Calculated properties

- monoclinic TiY3N4 [Pm]: PET-OMAD-S (machine-learned potential) heat of formation -1.67 eV atom⁻¹
- monoclinic In2AlGaP3As [Cm], (010) in-plane biaxial strain of -0.5%: hybrid DFT (HSE06) calculated minimum direct energy gap 1.832 eV
- hexagonal Zr3Cu2AuAl3 [P-62m]: PET-MAD-S 1.6 (machine-learned potential) volume per atom 17.2 A^3/atom
- tetragonal GaSb4P2As3 [I-4m2]: SCAN+rVV10 calculated band gap 0.00 eV
- tetragonal Nb7Mo [P4/mmm]: PET-OMat-S (machine-learned potential) volume per atom 17.9 A^3/atom
- tetragonal HfPdCuGe2 [I-4m2]: PBEsol+DMFT largest paramagnetic-state d-shell local moment at long times 0.000 Bohr magnetons, largest instantaneous d-shell magnetic moment 0.723 Bohr magnetons, m*/m_band 1.004
- RuNi2Ge4 [R-3m]: BEEF-vdW heat of formation -0.12 eV atom⁻¹
- Al2GaPO7 [Cm]: r²SCAN+D4 heat of formation -2.81 eV atom⁻¹
- wurtzite GaP [P63mc], +0.5% biaxial strain in the (11-20) plane: DFT-LDA ΔE vs. the undeformed cell 0.610 meV per atom, avg. in-plane stress (+ = tension) 0.981 GPa
- tetragonal CoPt2Cu [P4/mmm]: DFT (PBEsol) electronic DOS in a window of about ±0.2 eV centered on the Fermi energy 0.733 states/eV per atom, mean magnitude of the group velocity on the Fermi surface 4.339 10⁵ m/s, spin polarization ratio near the Fermi energy -42.06 %, Voigt–Reuss–Hill shear modulus 101.3 GPa, aggregate Young's modulus Y (VRH) 266.4 GPa, elastic tensor component C11 421.4 GPa
- orthorhombic YZn3Ni2 [Cmmm]: PET-OMat-S (machine-learned potential) volume per atom 15.5 A^3/atom
- tetragonal CaRhNiSi2 [I-4m2]: SOGGA volume per atom 15.5 A^3/atom
- BaAu2SiTe3Se [Cm]: DFT (PBEsol) volume per atom 28.6 A^3/atom
- monoclinic Hg2AlGa3Se4 [Cm]: hybrid DFT (HSE06) (remark: doubtful: it includes the strain energy of another functional's geometry) HgGa2Se2–HgAl2Se2 mixing energy (C2/m endmembers as reference) -4.886 meV per atom
- rock-salt titanium nitride, (001) in-plane biaxial strain of +0.5%: GFN1-xTB (tight binding) ΔE vs. the undeformed cell 0.729 meV per atom, avg. in-plane stress (+ = tension) 1.931 GPa
- ZnAl2Se4 [I-42m], +1% biaxial strain in the (110) plane: HISS calculated minimum direct energy gap 3.465 eV, ΔE vs. the undeformed cell 1.637 meV per atom, avg. in-plane stress (+ = tension) 1.082 GPa; vs lab value: unstrained ZnAl2Se4 (I-4): band gap 3.52 eV (13 K, optical energy gap)
- tetragonal CdAg [I4_1/amd]: hybrid DFT (HSE06) volume per atom 19.2 A^3/atom; vs lab value: CdAg (Pm-3m): volume 18.46 Å³/atom (diffraction)
- Rb2K2CdP2 [R-3m]: DFT (PBEsol) min. optical phonon freq. at Γ (imag. as negative) 43.43 cm-1
- ZnIn4Sb4S [R3m]: DFT (PBEsol) (remark: doubtful: the cell is unstable against strain in DFT) elastic tensor component C11 42.77 GPa, elastic tensor component C12 60.79 GPa, elastic tensor component C13 26.57 GPa, elastic tensor component C33 82.31 GPa, elastic tensor component C44 16.35 GPa
- tetragonal In2SiO [I-42d]: MACE-MPA-0 (machine-learned potential) min. optical phonon freq. at Γ (imag. as negative) -26.34 cm-1
- monoclinic PbMg5Se6 [C2/m]: SevenNet-l3i5 (machine-learned potential) heat of formation -1.07 eV atom⁻¹
- monoclinic Sb6S3Se2Te4 [Cm]: optB88-vdW volume per atom 30.6 A^3/atom
- monoclinic CdHgSeTe [Pm], -0.8% [001] uniaxial strain: N12 (remark: without LO-TO splitting) highest phonon wavenumber at q = 0 (without LO–TO splitting) 167 cm-1
- RbCdTlCl6 [P312]: r²SCAN+SOC volume per atom 32.4 A^3/atom